First-principles data

Compound; Space group; Case; Functional; Remark; Result; expt.
ordered Na0.75Li0.25Cl; No. 215; -; MACE-MPA-0 (machine-learned potential); -; E_form -1.9 eV per atom; -
BaSrRu2O6; P4/mmm; -; r2SCAN; -; E_form -2.1 eV per atom; -
Pt4Pd3NiSi8; No. 6; (001) in-plane biaxial strain of +3%; PBEsol; -; V/N 15 Å^3/atom; -
ordered Hf0.5Zr0.25Ti0.25O2; No. 21; -; PBE+SOC; -; V/N 14 Å^3/atom; -
NbWMo2; No. 225; -; rSCAN; -; calculated bandgap energy 0.0 eV; -
PbTiO2S; No. 38; -; revTPSS; -; V/N 16 Å^3/atom; -
Sc2InN3; No. 164; -; r2SCAN; -; ε(0) 42; -
ordered Mo0.5W0.5Te2; No. 187; -; LDA; doubtful; orientationally averaged effective hole mass (harmonic average) 0.545 m_e; -
TiNbCAl; No. 160; -; PET-MAD-S 1.6 (machine-learned potential); -; minimum optical phonon frequency ω_min at the Γ point (imaginary modes negative) 194.6 cm^-1; -
ScPb2NbO6; No. 25; -; mBJ; doubtful; orientationally averaged effective hole mass (harmonic average) 0.677 m_e; -
BaFe2SnO6; P4/mmm; -; PBE; -; "spin polarization ratio near the Fermi energy 6.69 %; largest local spin magnetic moment μ_spin 2.849 μB"; -
epsilon-Ag3Sn; -; (010) in-plane biaxial strain of +2.4%; PBE+SOC; -; near-Fermi-level density of states (DOS, window half-width ≈ 0.2 eV) 0.291 states/eV per atom; -
Ta2Cr3NbC6; No. 47; -; LDA; -; magnetic moment per atom 0.4 μ_B/atom; -
vacancy-ordered double perovskite Rb2SnCl6; -; -; PBE; -; V/N 32 Å^3/atom; volume = 28.94 Å³/atom (diffraction)
Zn2AsI; No. 187; at 1 gigapascals; PBE; -; "Fermi-level density of states 0.200 states/eV per atom; Fermi-surface average of vF 5.530 10⁵ m/s"; -
Y2Sc2InN5; No. 160; uniaxial [0001] strain of -2.25%; PET-OMAD-S (machine-learned potential); -; "energy difference ΔE with respect to the unstrained lattice 6.160 meV atom⁻¹; tension-positive uniaxial stress -6.798 GPa"; -